## Ca3PF3 (space group Pm-3m, cubic)
r2SCAN+rVV10 results
average volume per atom: 20.6 A^3/atom

## Bi2Cs3Cl9 (space group P-3m1, trigonal)
r2SCAN+rVV10 results
volumetric mass density: 4.08 g/cm³
decomposition energy (negative if stable): -10 meV atom⁻¹
cohesive energy Ec: 3.17 eV/atom
experiment: Bi2Cs3Cl9 (Pnma): density 3.848 g/cm³ (298 K)

## Li2PtAl (space group F-43m)
r2SCAN meta-GGA results
average volume per atom: 13.6 A^3/atom
experiment: volume 13.47 Å³/atom (diffraction)

## AlN: AlN with 3 N, 1 Sc and 1 Si added, and 2 Al removed, in charge state +1, structure 2be4e2
PBEsol results
ΔE vs. initial structure: 0.14 eV

## Zr3Pd5 (space group P4/nmm)
r2SCAN meta-GGA results
formation enthalpy: -0.74 eV/atom

## CaLi (space group Pm-3m, cubic), (221) surface
r2SCAN+rVV10 results
work function φ: 2.90 eV

## ordered Cs0.5Li0.5Br (space group P4/nmm, tetragonal)
an optimally tuned hybrid (PBE-based) results
optimally tuned αSR: 51.9 %
spread of the Wannier function used for tuning: 2.36 Å²

## V3GeN (space group Cmcm, orthorhombic)
r2SCAN meta-GGA results
magnetic moment per atom: 0.00 μ_B/atom

## ordered NiSn0.25Ge0.75 (space group P21/m, monoclinic)
r2SCAN meta-GGA results
average volume per atom: 14.2 A^3/atom

## rock-salt SrO (space group Fm-3m)
r2SCAN meta-GGA results
magnetic moment per atom: 0.00 μ_B/atom

## CsPt (space group Pm-3m)
DFT (PBE) results
formation enthalpy: 0.77 eV/atom

## Pb3Te4 (space group R-3m, rhombohedral)
r2SCAN+rVV10 results
volumetric mass density: 7.93 g/cm³
cohesive energy Ec: 3.03 eV/atom
density of states at the Fermi level: 0.792 per eV per atom